DFT results

We ran GFN1-xTB (tight binding) on B5N2As3 (Imm2) (at 16 GPa) and found that its computed minimum direct energy gap is 1.498 eV.
When H-lanthanum borate (+2% uniaxial strain along [001]) is calculated with PBE+D3, the electron effective mass m* is 2.66 m_e.
We ran DFT (PBE) on ordered Hf₀.₅Zr₀.₅N (No. 123) (-1% uniaxial strain along [110]) and found that its V/N is 11.8 A^3/atom.
When the magnesium indium aluminum oxide Mg₂InAlO₅ (No. 194) is calculated with MACE-MPA-0 (machine-learned potential), the wavenumber of the lowest-lying optical phonon at the Brillouin zone centre (negative if imaginary) is 45.02 cm^-1.
We ran hybrid DFT (HSE06) on 4H-silicon and found that its computed minimum direct energy gap is 2.011 eV. Experiment gives Si (diamond, Fd-3m) a smallest direct gap of 3.4 eV (approximate).
When the vanadium platinum selenide VPtSe₄ (No. 164) is calculated with optB88-vdW, the magnetic moment is 0.21 μB/atom.
We ran r2SCAN+D3(BJ) on bismuth bromide (No. 182) (-3% biaxial strain in the (0001) plane) (remark: doubtful: the result may have an error that comes from the set-up or the analysis) and found that its electron effective mass m* is 0.65 m_e.
We ran DFT (LDA) on GaGeSbSe₄ (No. 119) (at 3 GPa) and found that its volumetric strain is -4.188 %.
We ran PET-MAD-S 1.6 (machine-learned potential) on ordered HgS₀.₈Se₀.₂ (No. 71) (remark: without LO-TO splitting) and found that its ω_max(Γ) is 230 cm^-1.
We ran PET-OMat-S (machine-learned potential) on BiCu₂Sn intermetallic (No. 59) and found that its V/N is 21.5 A^3/atom.
We ran DFT (PBEsol) on L10 CoPt and found that its V/N is 12.9 A^3/atom. In experiments on CoPt (P4/mmm), the volume is 13.34 Å³/atom (diffraction).
When CoPdCu (P-3m1) (+1.5% biaxial strain in the (0001) plane, other dimensions held) is calculated with WC, the magnetic moment is 0.66 μB/atom.
We ran DFT (PBE) on the zirconium oxide Zr₈O₁₃ (No. 148) and found that its B_0 is 144 GPa.
We ran Stillinger-Weber (force field) on 8H-ZnS (P63mc) (-1.5% uniaxial strain along [0001]) and found that its V/N is 19.7 A^3/atom. Experiment gives unstrained ZnS (8-layer polytype, P63mc) a volume of 19.71 Å³/atom (diffraction).
When ordered In₀.₅Ga₀.₅Sb (No. 156) is calculated with WC, the wavenumber of the lowest-lying optical phonon at the Brillouin zone centre (negative if imaginary) is 30.44 cm^-1.
We ran PBE0@PBE on Pb2SnHfO6 (P4mm) and found that its computed band gap E_g is 4.25 eV.
When SbNbSe4 (P-6m2) is calculated with DFT (PBE), the electronic density of states near the Fermi level (within about 0.2 eV) is 0.711 states/eV per atom.
When HfZrCl6 (P312) (at 3 GPa) is calculated with PBE+D3(BJ), the unit cell dimension a is 5.915 Å, the lattice parameter c is 5.728 Å, the crystal density is 4.615 g cm⁻³, the avg. NN distance r_NN is 2.486 Å, the shortest Cl–neighbor distance in the first coordination shell is 2.482 Å and the longest Cl–X distance (X = first-shell neighbor) is 2.520 Å.
When rock salt cadmium sulfide (at 3 GPa) is calculated with PBE0, the computed minimum direct energy gap is 3.404 eV. Experimentally, CdS (P63mc) at ambient pressure has a band gap of 2.42 eV.
We ran DFT (PBE) on Cd₇Pb intermetallic (No. 123) and found that its B_0 is 61 GPa.
When CoI2 (P4/mmm) is calculated with PBE+D3(BJ) (remark: not the ground state), the electronic density of states near the Fermi level (within about 0.2 eV) is 1.457 states/eV per atom, the avg. Fermi velocity v_F is 2.396 10⁵ m/s, the degree of spin polarisation around E_F is -73.68 % and the maximum local spin moment is 1.879 μ_B.
We ran PET-OMat-S (machine-learned potential) on the nickel hafnium oxide NiHfO₃ (No. 148) and found that its V/N is 11.5 A^3/atom.
We ran DFT (PBE) on the titanium platinum iridium silicide TiPtIr₂Si₄ (No. 6) and found that its electronic density of states near the Fermi level (within about 0.2 eV) is 0.422 states/eV per atom.
When MoSTe (No. 160) (+2% uniaxial strain along [1-100]) is calculated with HSE06@PBE, the computed band gap E_g is 0.85 eV.
We ran LAK on sodium lanthanum titanate (No. 123) and found that its V/N is 12.0 A^3/atom.
When Sb2AlAs3 (P3m1) is calculated with PBE+D3(BJ) (remark: doubtful: it relaxed to a cell whose proportions differ from the given one's by over 8%), the formation energy from the elements is 0.08 eV/atom.
When InAlPAs (No. 25) is calculated with PW91, the V/N is 24.7 A^3/atom.
When the scandium gallium aluminum oxide ScGa₂AlO₆ (No. 146) (+1.5% biaxial strain in the (0001) plane) is calculated with DFT (PBE), the unit cell dimension a is 5.148 Å, the lattice parameter c is 13.57 Å, the crystal density is 4.917 g cm⁻³, the avg. NN distance r_NN is 1.955 Å, the shortest Ga–neighbor distance in the first coordination shell is 1.974 Å and the longest Ga–X distance (X = first-shell neighbor) is 2.150 Å.
When the indium gallium aluminum oxide In₂GaAlO₄ (No. 162) (-0.5% biaxial strain in the (0001) plane) is calculated with DFT (PBE), the ΔE vs. the undeformed cell is 0.813 meV/atom and the avg. in-plane stress (+ = tension) is -1.717 GPa.
We ran DFT (PBEsol) on FeCoMnNi intermetallic (No. 47) and found that its formation energy from the elements is 0.04 eV/atom.
When the lithium chromium sulfide LiCrS₂ (No. 12) (+1.6% biaxial strain in the (001) plane) is calculated with DFT (LDA), the maximum local spin moment is 2.586 μ_B. In the lab, unstrained LiCrS2 (P-3m1) shows an ordered moment of 2.26 μB (powder, for Cr, neutron diffraction).
When the lead zinc sulfide PbZnS₂ (No. 156) is calculated with DFT (PBEsol), the V/N is 20.4 A^3/atom.